GdAgGe (P-62m) | rev-vdW-DF2 | volume 21.0 Å^3/atom; vs experiment: volume = 20.92 Å³/atom (diffraction)
Ti3SiC2 (P6_3/mmc) | rVV10 | volume 12.2 Å^3/atom; vs experiment: volume = 11.89 Å³/atom (diffraction)
Ag8GeS6 (Pna2_1) | rev-vdW-DF2 (remark: it relaxed far from the starting structure) | volume 19.9 Å^3/atom; vs experiment: volume = 19.99 Å³/atom (diffraction)
C15 TaV2 | r²SCAN+rVV10 | volume 14.8 Å^3/atom; vs experiment: volume = 15.29 Å³/atom (diffraction)
Cs2HgSe2 (Pbam) | r²SCAN0 | volume 41.6 Å^3/atom; vs experiment: volume = 39.83 Å³/atom (100 K, diffraction)
NH4Cl phase III | LAK | volume 9.3 Å^3/atom
LuAg2 (I4/mmm) | vdW-DF3-opt2 | volume 19.9 Å^3/atom
Na2SrGeS4 (R3c) | revPBE+D3 | volume 22.3 Å^3/atom; vs experiment: volume = 23.15 Å³/atom (296 K, diffraction)
benitoite (BaTiSi3O9) | DFT-LDA | volume 13.0 Å^3/atom; vs experiment: volume = 13.31 Å³/atom (diffraction)
Heusler Mn2VAl (Fm-3m) | OFR2 | volume 12.1 Å^3/atom
EuCdGeSe4 (Ama2) | AM05 | volume 26.4 Å^3/atom
Na5Al3F14 (P4/mnc) | RPBE | volume 13.1 Å^3/atom; vs experiment: volume = 11.63 Å³/atom (diffraction)